Computed values

crystal; symmetry; case; functional; remark; result; experimental value
TiSnPb2O6; No. 225; P = 6 GPa; PBEsol; -; hole conductivity effective mass (directional harmonic mean) 0.503 m₀; -
Ga2AlIn3P6; No. 157; -; vdW-DF-cx; -; hole conductivity effective mass (directional harmonic mean) 0.243 m₀; -
Al2GaBN4; No. 8; -; LDA; -; hole conductivity effective mass (directional harmonic mean) 0.621 m₀; -
B3N2P; No. 8; +1.2% axial strain in the [010] direction; PBEsol; -; "hole conductivity effective mass (directional harmonic mean) 0.541 m₀; energy relative to the unstrained structure 1.949 meV atom⁻¹; stress along the uniaxial loading direction (positive for tension) 6.876 GPa"; -
Hf3S5Se; -; 2D form, biaxial strain ε∥ = +0.75%; RPBE; -; "hole conductivity effective mass (directional harmonic mean) 0.270 m₀; energy relative to the unstrained structure 0.815 meV atom⁻¹; mean in-plane 2D stress (positive = tensile) 0.655 N/m"; -
Sn3GeSe4; Pm; -; rev-vdW-DF2; -; hole conductivity effective mass (directional harmonic mean) 0.242 m₀; -
In5AlP6; P3m1; -; PBE+D3(BJ); -; hole conductivity effective mass (directional harmonic mean) 0.181 m₀; -
gamma-Li3AsO4; -; -; mBJ; doubtful; hole conductivity effective mass (directional harmonic mean) 4.828 m₀; -
Ti2BiNaO6; No. 99; +1.5% biaxial strain parallel to (001); r2SCAN; -; hole conductivity effective mass (directional harmonic mean) 1.560 m₀; -
HfZrO4; Pmmn; -2% biaxial strain in the (001) plane; revTPSS; -; hole conductivity effective mass (directional harmonic mean) 1.109 m₀; -
In3LuO6; No. 146; -; WC; doubtful; hole conductivity effective mass (directional harmonic mean) 2.352 m₀; -
GaIn2ScO6; No. 146; -; PBEsol; -; "hole conductivity effective mass (directional harmonic mean) 1.996 m₀; G_VRH 71.59 GPa; Hill-averaged Young's modulus 190.2 GPa; elastic stiffness c11 311.3 GPa; elastic stiffness c12 162.4 GPa"; -
LiH2OBr; No. 63; -; PBEsol+D3; doubtful; hole conductivity effective mass (directional harmonic mean) 1.162 m₀; -
HfSn3O8; Pmmm; -; PBE; doubtful; hole conductivity effective mass (directional harmonic mean) 1.782 m₀; -
NbScLa2O7; No. 40; -; PBE; -; hole conductivity effective mass (directional harmonic mean) 1.478 m₀; -
YLuO3; P3m1; +3% biaxial strain in the (0001) plane, other dimensions held; PBEsol; -; hole conductivity effective mass (directional harmonic mean) 0.877 m₀; -
NbScO4; No. 115; -; PBEsol; -; hole conductivity effective mass (directional harmonic mean) 1.398 m₀; -
willemite-II Si3N4; No. 220; +1.2% axial strain in the [111] direction; GFN1-xTB (tight binding); doubtful; hole conductivity effective mass (directional harmonic mean) 2.411 m₀; -
wurtzite AlSb; No. 186; -; PBE; -; "hole conductivity effective mass (directional harmonic mean) 0.195 m₀; G_VRH 28.18 GPa; Hill-averaged Young's modulus 71.05 GPa; elastic stiffness c11 91.00 GPa; elastic stiffness c12 33.14 GPa"; AlSb (F-43m): hole mass = 0.4 m_e (mean value), shear modulus = 31.9 GPa, Young's modulus = 83 GPa (polycrystal, 298 K)
Cd4ZnTe5; R3m; -; AM05; -; hole conductivity effective mass (directional harmonic mean) 0.158 m₀; -
Ga2InP3; No. 146; -; revPBE; -; hole conductivity effective mass (directional harmonic mean) 0.181 m₀; -
Zr2CaPbO6; No. 121; -; WC; -; hole conductivity effective mass (directional harmonic mean) 1.335 m₀; -
ZnY2O4; No. 160; -3% biaxial strain parallel to (11-20); PBE; doubtful; hole conductivity effective mass (directional harmonic mean) 2.132 m₀; -
ordered Ge0.5Si0.5O2; No. 173; -0.5% biaxial strain parallel to (0001); PBE; -; "hole conductivity effective mass (directional harmonic mean) 2.191 m₀; energy relative to the unstrained structure 0.247 meV atom⁻¹; average in-plane stress (tensile positive) -0.360 GPa"; -